Calculations on B2 YCu with PET-OMAD-S (machine-learned potential) yield a volume of 20.1 Å³ per atom.

With SCAN, we obtain for ZnO in F-43m (+1.5% biaxial strain in the (001) plane, other dimensions held) an energy relative to the unstrained cell of 5.352 meV/atom and a mean in-plane stress, positive in tension of 4.791 GPa.

Calculations on TiKS2 in #164 with PET-MAD-S 1.6 (machine-learned potential) yield a volume of 20.5 Å³ per atom.

Calculations on WSiC2 in P-4m2 with r2SCAN meta-GGA yield a volume of 11.8 Å³ per atom.

With rSCAN, we obtain for CaSiO3 in #167 a volume of 13.6 Å³ per atom. Experiment gives CaSiO3 (P-1) a volume of 13.26 Å³/atom (diffraction).

Calculations on niccolite (NiAs) (external pressure of 2 GPa) with DFT-LDA yield a density of states within about 0.2 eV of the Fermi level of 0.547 states/eV per atom and a mean Fermi velocity of 5.868 10⁵ m/s.

With r2SCAN meta-GGA, we obtain for Mo3TaN4 in #187 a volume of 10.2 Å³ per atom.

Calculations on NiHfGe in #216 (in the HfNiSn lattice) with DFT-LDA yield a net magnetic moment of 0.00 μB per atom.